Task: estimate the HSE06 result for TiGeO₄ (space group I4̄m2, No. 119) (-2.4% equibiaxial strain in (110)) (remark: without LO-TO splitting).
Answer: highest Γ-point phonon frequency 787 1/cm

Q: What does r²SCAN give for SnPbMg₂Se₄ (space group Pmm2, No. 25)?
A: The calculated minimum direct energy gap is 1.274 eV.

Task: estimate the HSE12s result for MgAl2B2O7 (space group R32).
Answer: calculated bandgap 6.8 eV

Task: estimate the r²SCAN result for ScNiF6 (space group R-3) (at 1.5 GPa).
Answer: maximum local spin moment 2.254 μ_B

Q: What does LDA give for WMoRu2 (space group P4/mmm)?
A: The lowest ω_opt(Γ) (< 0 if imaginary) is 124.7 1/cm.

Q: What does HSE06+BSE give for Lu2CN2O2 (space group P63/mmc) (on the lattice of Y2CN2O2) (remark: doubtful)?
A: The lowest direct exciton binding energy is 0.720 eV and the index of refraction at 589 nm (excitons included) is 1.988.

Task: estimate the GGA-PBEsol result for AgCd₂Fe (space group P4/mmm, No. 123) (+1% equibiaxial strain in (001)).
Answer: calculated bandgap 0.0 eV

Q: What does GGA-PBEsol give for Pt₃TaMg₂ (space group P4/mmm, No. 123)?
A: The basal-plane ρλ is 11.58 10⁻¹⁶ Ω m², the ρλ product along [001] is 9.700 10⁻¹⁶ Ω m², the Hill-averaged Poisson ratio is 0.279, the polycrystalline longitudinal sound velocity is 4.353 km s⁻¹, the S-wave velocity of the polycrystalline material is 2.409 km s⁻¹ and the Debye temperature Θ_D from the average sound velocity is 320.1 K.

Q: What does GW (G₀W₀@r²SCAN) give for Bi₄O₇ (space group P1̄, No. 2) (-2% equibiaxial strain in (001))?
A: The calculated minimum direct energy gap is 2.546 eV.
Measurements on unstrained Bi4O7 (P-1) find a band gap of 1.82 eV (powder, UV-vis diffuse reflectance).

Q: What does SevenNet-l3i5 (machine-learned potential) give for Al₄Y₃Ge₂ (space group P6̄2m, No. 189)?
A: The incompressibility is 76 GPa.

Task: estimate the MACE-MPA-0 (machine-learned potential) result for full-Heusler SnRu₂Zr (+1% biaxial strain in (001), no Poisson relaxation).
Answer: total energy per atom referenced to zero strain 4.530 meV/atom and ⟨σ_∥⟩ (tension positive) 4.202 GPa

Task: estimate the r²SCAN result for ordered Ba₁.₅Sr₀.₅CdS₃ (space group Cm, No. 8).
Answer: calculated density 4.519 g/cm3, mean NN distance 2.872 angstrom, cell length a 21.67 angstrom, unit-cell parameter b 4.191 angstrom, c 7.854 angstrom and interaxial angle β in the conventional cell 109.2 degrees

Q: What does r²SCAN give for AuWTi₂ (space group Ama2, No. 40)?
A: The λ_e-ph is 0.408 and the 300 K electron mean free path is 3.516 nm.

Task: estimate the PET-MAD-S 1.6 (machine-learned potential) result for GaAlBi2 (space group I-42d).
Answer: incompressibility 44 GPa

Q: What does GGA-PBEsol give for GaAgSiSe₄ (space group I4̄, No. 82) (at the lattice parameters of AgInSiSe₄)?
A: The lowest ω_opt(Γ) (< 0 if imaginary) is 51.33 1/cm, the mean electronic dielectric constant ε_∞ is 8.228, the direction-averaged n(0) is 2.869 and the signed birefringence (n_ε − n_ω) is 0.053.

Task: estimate the r²SCAN result for MgPb₄TeSe₄ (space group I4/m, No. 87).
Answer: directionally averaged hole effective mass (harmonic mean) 0.292 m_e